CdFeO3 (Pnma); r2SCAN+U; enthalpy of formation -1.31 eV atom⁻¹
CrVBO7 (P1); r2SCAN+U; enthalpy of formation -2.04 eV atom⁻¹
CsNaHfCl6 (F-43m); r2SCAN+rVV10; enthalpy of formation -2.26 eV atom⁻¹
MnFe2N (I4/mmm); r2SCAN meta-GGA; enthalpy of formation -0.24 eV atom⁻¹
Cu4RbSe3 (P4/mmm); r2SCAN meta-GGA; enthalpy of formation -0.45 eV atom⁻¹
BiHSr2 (P4/nmm); r2SCAN+rVV10; enthalpy of formation -1.01 eV atom⁻¹
Hf2HgSe (P63/mmc); r2SCAN meta-GGA; enthalpy of formation -0.61 eV atom⁻¹
LiYZrO4 (Pmc21); r2SCAN meta-GGA; enthalpy of formation -3.40 eV atom⁻¹
CuKNa2O2 (I4mm); r2SCAN meta-GGA; enthalpy of formation -1.25 eV atom⁻¹
AgCrO3 (C2/c); r2SCAN+U; enthalpy of formation -1.29 eV atom⁻¹
CrIMnTe2 (Pnma); r2SCAN+rVV10; enthalpy of formation -0.52 eV atom⁻¹
AsBa2Rb2 (R-3m); optB86b-vdW; enthalpy of formation -0.53 eV atom⁻¹
AlCl7Pb2 (P31m); r2SCAN+rVV10; enthalpy of formation -1.53 eV atom⁻¹
Be3Fe (P63/mmc), nonmagnetic calculation; GGA-PBE; enthalpy of formation -0.16 eV atom⁻¹
hexagonal phosphorus(V) oxide; r2SCAN+D4; enthalpy of formation -2.09 eV atom⁻¹ [experiment: formation enthalpy -713.2 kcal/mol (hexagonal (H form), 298 K)]
K3O4Sb (I-42m); GGA-PBE; enthalpy of formation -1.55 eV atom⁻¹
BiO2Tl (P4mm); rev-vdW-DF2; enthalpy of formation -1.02 eV atom⁻¹
CsF3Hg (P63/mmc), nonmagnetic calculation; r2SCAN meta-GGA; enthalpy of formation -2.16 eV atom⁻¹
CdMn4Se5 (I-4); r2SCAN+rVV10; enthalpy of formation -0.87 eV atom⁻¹
Eu2VI4Br2 (C2/m); GGA-PBE; enthalpy of formation -1.37 eV atom⁻¹
I6NaRb2V (C2/m); r2SCAN+rVV10; enthalpy of formation -1.24 eV atom⁻¹
Ga2GeRe (P42/mnm); GGA-PBE; enthalpy of formation -0.07 eV atom⁻¹
andreyivanovite (CrFeP), nonmagnetic calculation; r2SCAN meta-GGA; enthalpy of formation -0.28 eV atom⁻¹
Br6K2Tc (Fm-3m); r2SCAN+rVV10; enthalpy of formation -1.27 eV atom⁻¹
potassium beryllium phosphate (KBePO4) (R3); r2SCAN meta-GGA; enthalpy of formation -2.68 eV atom⁻¹
FeO2Ta3 (Cmcm); GGA-PBE; enthalpy of formation -0.79 eV atom⁻¹
CdLi2Si (R-3m); r2SCAN meta-GGA; enthalpy of formation -0.21 eV atom⁻¹
GaGeSr (P63/mmc); r2SCAN meta-GGA; enthalpy of formation -0.61 eV atom⁻¹
NaHF2 (R-3m); GGA-PBE; enthalpy of formation -2.25 eV atom⁻¹ [experiment: formation enthalpy -920.5 kJ/mol, or -2.385 eV/atom (298.15 K, evaluated thermochemical table)]
AgBr (F-43m); r2SCAN+rVV10; enthalpy of formation -0.36 eV atom⁻¹ [experiment: AgBr (Fm-3m): formation enthalpy -100.4 kJ/mol (298.15 K)]
BiHgLi3S4 (Cm); r2SCAN+rVV10; enthalpy of formation -0.89 eV atom⁻¹
CMoW (Pna21); r2SCAN meta-GGA; enthalpy of formation -0.08 eV atom⁻¹